* BiPbAg (C2/m): GGA-PBEsol calculated band gap 0.00 eV
* W3S2Se4 (P3m1): HISS calculated band gap 0.00 eV
* B8 aluminum arsenide, -2.4% equibiaxial strain in (0001): GGA-PBEsol (remark: without LO-TO splitting) highest zone-center phonon frequency 330 cm⁻¹ [measured: unstrained AlAs (zinc blende, F-43m): highest zone-centre phonon 363 cm⁻¹ (Raman)]
* VPdNi (P-6m2): GGA-PBEsol formation energy -0.15 eV per atom
* CuNi2Nb (I4/mmm): MACE-MPA-0 (machine-learned potential) lowest optical phonon at the zone centre (negative if imaginary) 179.1 cm⁻¹
* AuRb4Cl3 (Cmmm), constrained to the Rb4AuBr3 lattice: TASK calculated smallest direct gap 5.469 eV
* Pb3HgSe3Te (R3m): r²SCAN lowest optical phonon at the zone centre (negative if imaginary) 32.26 cm⁻¹
* AlCuSTe (I2_12_12_1): DFT-LDA calculated band gap 0.72 eV
* Mg4SeTe3 (R3m), -2.4% biaxial strain in the (0001) plane, other dimensions held: evGW0@r2SCAN calculated smallest direct gap 3.691 eV
* ZnSrCs2Br6 (Fm-3m): r²SCAN formation energy -1.96 eV per atom
* Ni3Mg2As (R-3m): MACE-MPA-0 (machine-learned potential) bulk modulus 112 GPa
* baddeleyite-type NbNO (P21/c), +1.5% biaxial strain in the (010) plane: r2SCAN+D3(BJ) volume 10.8 Å³ per atom [measured: unstrained NbNO (P21/c): volume 10.65 Å³/atom (diffraction)]